DFT results

At the DFT (r2SCAN) level, TaNb2WCo8 (P3m1, trigonal) shows a lattice constant a of 4.695 Å, a lattice constant c of 7.674 Å, a density of 11.59 g/cm³ and a mean distance to the nearest neighbour of 2.468 Å.

According to DFT (r2SCAN), Fe3Co (Immm, orthorhombic) has a density of states within about 0.2 eV of the Fermi level of 0.368 states/eV per atom, a mean Fermi velocity of 5.269 10⁵ m/s, a spin polarisation near the Fermi level of -32.61 % and a largest spin moment on one atom of 2.841 μB.

At the DFT (PBEsol) level, W (I4/mmm, tetragonal) shows a calculated band gap of 0.00 eV. In experiments on W (Im-3m), the band gap is 0 eV (a metal, no gap).

At the DFT (PBEsol) level, Ag2SnSbS4 (P2/m) shows a volume of 19.9 Å³ per atom.

According to DFT (LDA), perovskite KTaO3 (ε_biax = +0.5% in the (110) plane) has a calculated smallest direct gap of 2.643 eV. In the lab, unstrained KTaO3 (Pm-3m) shows a smallest direct gap of 4.35 eV (single crystal, spectroscopic ellipsometry).

At the DFT (PBEsol) level, CaCu2AsSb (P3m1, trigonal) shows an energy of formation of -0.36 eV per atom.

At the WC level, La2PdZnSb2O2 (P-4m2, tetragonal) shows a volume of 20.5 Å³ per atom.

At the hybrid DFT (HSE06) level, MnFe4Pt3Pd4 (Pmmm, orthorhombic) (under +4.5% shear between [100] and [010]) (remark: not the ground state) shows a calculated band gap of 0.00 eV.

According to rVV10, C6H12O6Re2S2 (P-1, triclinic) (pressure: 4 GPa) has a volume of 9.5 Å³ per atom. In experiments on C6H12O6Re2S2 (P-1) at ambient pressure, the volume is 11.32 Å³/atom (173 K, diffraction).

According to r2SCAN+rVV10, SnSe (I4/mmm, tetragonal) has a density of 5.756 g/cm³, a mean distance to the nearest neighbour of 2.717 Å, a lattice constant a of 4.236 Å, a lattice constant c of 12.71 Å and a mean distance from the Sn site to its 5 nearest neighbours of 2.942 Å. When SnSe (orthorhombic distorted rock salt, Pnma) is measured, the density is 6.18 g/cm³ (300 K).

At the DFT (LDA) level, Pt6InSb (P4/mmm, tetragonal) (remark: doubtful: it includes the strain energy of another functional's geometry) shows an energy of formation of -0.29 eV per atom.

According to optB88-vdW, La4FeCuCo2Ge8 (Cm) has a density of states within about 0.4 eV of the Fermi level of 0.593 states/eV per atom.